First-principles data

MgZnSi2O6 in R3
functional: DFT-PBE
elastic constant C13: 71.22 GPa
elastic constant C33: 301.9 GPa
elastic constant C44: 57.93 GPa
ν_VRH: 0.281

PbZrS2F2 in P4mm, sheet, 2 layers
functional: PBE+D3(BJ)
remark: doubtful
E_vac − EF: 6.7 eV

Cu4SnP10 in R3m, Se replacing P (SeP) (site 1 of 4), substitution level 1/20
functional: DFT-PBEsol
energy of substitution: 0.8 eV

NiAl2 in Immm, (001) surface, 16.0 Å film
functional: DFT-PBEsol
DOS near EF (about ±0.2 eV): 0.477 states/eV per atom

PtPdSi2 in Pmn2_1, (100) surface, 5.3-Å-thick slab
functional: DFT-PBE
DOS near EF (about ±0.2 eV): 0.391 states/eV per atom

ordered Ta0.75Nb0.25C in Cmmm, neutral Ta vacancy (VTa) (site 1 of 2), 32-atom simulation cell
functional: DFT-r2SCAN
average outward movement of the atoms coordinating the defect site: 0.043 angstrom
displacement d_max of the most displaced host atom: 0.097 angstrom

ordered Ga0.75Al0.25As in R3m, (11-20) surface, 10.0-Å-thick slab
functional: DFT-PBEsol
CBM depth below vacuum: 4.4 eV

NbW3S4Se4 in R3m, atomically thin sheet, 1-layer slab
functional: PBE+D3(BJ)
mean nearest-neighbor separation: 2.461 angstrom
thickness between the outermost atoms: 3.249 angstrom
cell length a: 6.542 angstrom

ScInN2 in C2/m
functional: PET-OMat-S+D3(BJ) (machine-learned potential)
remark: without LO-TO splitting
maximum zone-center phonon frequency (no LO-TO splitting): 591 cm^-1

Nb in Im-3m, (111) surface, 4.8 Å film
functional: DFT-PBEsol
E_vac − EF: 3.8 eV
experimental value: work function 4.08 eV ((111) face)

Ga2AlN3 in Immm
functional: DFT-r2SCAN
cell length a: 2.945 angstrom
lattice parameter b: 4.164 angstrom
c-axis lattice parameter: 8.841 angstrom

η-AuSn4 in Ccce, (001) surface, 13.1-Å-thick slab
functional: DFT-PBE
mean nearest-neighbor separation: 2.837 angstrom
film thickness t from the outermost nuclear positions: 12.14 angstrom
shortest nearest-neighbor distance: 2.755 angstrom